Calculated properties

[r2SCAN] Hf2TiC3 in P-3m1, B substituting for C (site 3 of 4), 1 in 24: unit-cell parameter a = 3.223 Å, lattice constant c = 15.71 Å, average bond length at the dopant site (6 nearest neighbors) = 2.334 Å, relative change in mean atomic volume = 0.401 %
[PET-MAD-S 1.6 (machine-learned potential)] Bi₂TiHf₃P₂ in #156: bulk modulus K = 116 GPa
[HSE06] FeMn₂ (100) surface in #12, 17.3 Å thick: work function = 4.44 eV
[r²SCAN+D3(BJ)] BaSb₂B₂O₇ in #155: directional harmonic mean hole mass ⟨1/mh*⟩⁻¹ = 1.115 m_e
[r2SCAN] CuGa2AsSe2 in Cmc21, (100) surface, 11.9 Å film: conduction band minimum below the vacuum level = 3.87 eV
[r2SCAN] V7Mo in R-3m: unit-cell parameter a = 8.406 Å, lattice constant c = 10.62 Å
[HSE06] MnMoSc₂ (110) surface in #99, 8.5 Å thick (remark: doubtful: it includes the strain energy of another functional's geometry): γ_surf = 1.63 J m⁻²
[r2SCAN] HfZr2O in C2/c: formation energy from the elements = -1.54 eV/atom
[PBEsol] Lu₂O₂Se (112̄0) surface in #164, 7.4 Å thick: γ_surf = 1.19 J m⁻²
[r2SCAN] IrHf₂ in #227, Nb incorporated on the Hf sublattice (Nb_Hf) (6-fold site), on 1 of 16 sublattice sites: density of states within about 0.4 eV of the Fermi energy = 0.797 states/eV per atom
[LDA] Sn₂Ca, slab model of the (101̄0) surface, thickness ≈ 12 Å, Ge substituted for the outermost Sn (remark: doubtful): work function = 4.45 eV
[MS-B86bl] Au5Zn4Al in P4/mmm, Ag substituting for Zn (next to 1 Al, 8 Au and 5 Zn), 1 in 16: density of states within about 0.4 eV of the Fermi energy = 0.228 states/eV per atom
[r2SCAN] Ni₆Fe in #139, Li incorporated on the Ni sublattice (Li_Ni) (site 3 of 3), x_Li = 3.33%: density of states within about 0.4 eV of the Fermi energy = 0.957 states/eV per atom, near-EF spin polarization = -68.92 %, net spin magnetization integrated over the cell = 33.45 Bohr magnetons, largest on-site spin moment = 2.871 Bohr magnetons
[MACE-MPA-0 (machine-learned potential)] NaMn3O6 in C2/m: G_VRH = 32.82 GPa, aggregate Young's modulus Y (VRH) = 85.95 GPa, Hill-averaged Poisson ratio = 0.309, longitudinal wave speed cL in a polycrystal = 5.739 km/s, speed of sound (shear waves, polycrystal) = 3.014 km/s, Debye temperature from elastic wave velocities = 426.3 K
[HSE06] Cu₄Ge in #125: calculated bandgap energy = 0.00 eV
[r2SCAN] Al₂Cu₃Y₂ in #12: Debye temperature from elastic wave velocities = 336.8 K
[PBEsol] Ti2Ir in I4/mmm, neutral Ir vacancy, 27-atom cell, Ir-rich: formation energy E_f = 2.95 eV
[r²SCAN+rVV10] Mn₂NbS₆, O incorporated on the S sublattice (O_S) (next to 1 Mn and 2 Nb) in a sheet, on 1 of 18 sublattice sites (remark: doubtful): work function = 5.49 eV
[PET-OMat-S (machine-learned potential)] MoZr₂HfC₄ (010) surface in #12, 6.4 Å thick: γ_surf = 2.66 J m⁻²
[PBEsol] FeCo2Ni2 in R-3m: bulk modulus K = 222 GPa
[HSE06] BaSn2O3 in Pca21 (remark: doubtful: it includes the strain energy of another functional's geometry): formation energy from the elements = -1.77 eV/atom
[vdW-DF-cx] Nb₃TaTi₂ (100) surface in #2, 10.4 Å thick: density of states within about 0.2 eV of the Fermi energy = 1.392 states/eV per atom
[r²SCAN+SOC] PdNb₅Ta₂ in #139, neutral Nb-on-Pd antisite (Nb_Pd), 32-atom simulation cell, with respect to the elemental phases: formation energy E_f = 0.46 eV
[PBEsol] HfPtNiZn in I-4m2, neutral Hf-on-Pt antisite, 32-atom cell, from the pure elements: formation energy E_f = 2.85 eV
[r²SCAN+SOC] Hf₂CN in #160, neutral N vacancy (V_N), 28-atom simulation cell, with respect to the elemental phases (remark: doubtful: it includes the strain energy of another functional's geometry): formation energy E_f = 4.55 eV
[PET-OMat-S (machine-learned potential)] Ni₅Mn (101̄0) surface in #189, 3.7 Å thick: γ_surf = 2.44 J m⁻²
[PBEsol+DMFT] Rh₅V₃ in #38: largest screened d-shell local moment in the paramagnetic phase = 0.549 Bohr magnetons, largest instantaneous d-shell magnetic moment = 1.968 Bohr magnetons
[mBJ] PbTe in P63/mmc: calculated bandgap energy = 0.51 eV [experimental value: PbTe (rock salt, Fm-3m): band gap 0.19 eV (4 K, earlier experiment)]
[BEEF-vdW] Au₂Ti in #139, Rh incorporated on the Au sublattice (Rh_Au), on 1 of 18 sublattice sites: density of states within about 0.4 eV of the Fermi energy = 0.658 states/eV per atom, near-EF spin polarization = 15.23 %, net spin magnetization integrated over the cell = 1.908 Bohr magnetons, largest on-site spin moment = 0.413 Bohr magnetons
[r2SCAN] Ag8In3 in C2/m, (110) surface, 11.2 Å film: density of states within about 0.2 eV of the Fermi energy = 0.291 states/eV per atom
[MACE-MPA-0 (machine-learned potential)] CoSb2O6 in P-31m (remark: not the ground state): G_VRH = 57.67 GPa, aggregate Young's modulus Y (VRH) = 149.6 GPa, C11 = 263.4 GPa, C12 = 117.9 GPa, C13 = 63.56 GPa, C33 = 151.3 GPa
[MGGAC] VW₃S₄Te₄ in #156, As incorporated on the Te sublattice (As_Te) (site 2 of 4), on 1 of 16 sublattice sites: density of states within about 0.4 eV of the Fermi energy = 0.168 states/eV per atom, near-EF spin polarization = -26.20 %, net spin magnetization integrated over the cell = 4.763 Bohr magnetons, largest on-site spin moment = 1.250 Bohr magnetons